DFT results

Compound	Space group	System	Functional	Remark	Result	measured
rhombohedral BN	-	2D form, N = 2 layers	LDA	-	directionally averaged hole effective mass (harmonic mean) 1.331 mₑ	-
W2MoS3Se3	#8	-	MACE-MPA-0+D3(BJ) (machine-learned potential)	-	E_f -0.78 eV atom⁻¹	-
Ga2ScInO6	#146	-	PBEsol0	-	calculated width of the largest electronic gap close to E_F 5.173 eV; calculated E_gap (HOMO-LUMO) 5.173 eV	-
Ge2SiP3	#8	-	SevenNet-l3i5+D3(BJ) (machine-learned potential)	-	bulk modulus 27 GPa	-
InGaPSb	P2221	neutral P vacancy, 32-atom cell, from the pure elements	PBE	doubtful	defect formation enthalpy ΔH_f 1.90 eV	-
In4AsN3	#221	-	PET-OMAD-S (machine-learned potential)	doubtful: the cell and its end members may not have kept one structure	excess enthalpy over a mechanical mixture of Fm-3m InN and Fm-3m InAs 404.7 meV atom⁻¹	-
HfMoCN(11-20) surface	#156	film 8.8 angstroms in thickness	PBE	-	workfunction 3.89 eV	-
ZrSeTe	#164	2D form, N = 2 layers	LDA	-	density of states within about 0.2 eV of the Fermi energy 0.237 states/eV per atom	-
SnPtSe4	#164	-	rev-vdW-DF2	-	cell length a 3.827 Å; lattice constant c 11.02 Å	-
Nb2O5(010) surface	#59	film 19.3 angstroms in thickness	PBEsol	-	EA 4.72 eV	Nb2O5 (phase not stated): electron affinity = 4.33 eV
Cd2SSe(11-20) surface	#156	film 6.4 angstroms in thickness	PBE	-	EA 4.11 eV	-
quartz-type GeO2(0001) surface	-	film 7.6 angstroms in thickness	PBE	-	EA 5.36 eV	-
NaInO2	#166	neutral V(O) center, 28 atoms/cell	HSE06@PBE	-	calculated width of the largest electronic gap close to E_F 2.248 eV; calculated E_gap (HOMO-LUMO) 2.248 eV	undoped NaInO2 (rhombohedral delafossite, R-3m): band gap = 3.9 eV (powder, diffuse reflectance spectroscopy)
ZrGeO4(001) surface	#88	film 5.3 angstroms in thickness	PBEsol	-	calculated minimum direct band gap 3.737 eV	-
PtPd5Si3(010) surface	#38	film 5.6 angstroms in thickness	r2SCAN	-	mean nearest-neighbour (NN) spacing 2.377 Å; separation of the film's two opposite outermost atomic planes 4.133 Å; minimum nearest-neighbour distance 2.355 Å	-
LiAg	-	(110) film, about 13 Å thick, with Ti for the outermost Li	PBEsol	doubtful	density of states within about 0.2 eV of the Fermi energy 0.769 states/eV per atom	-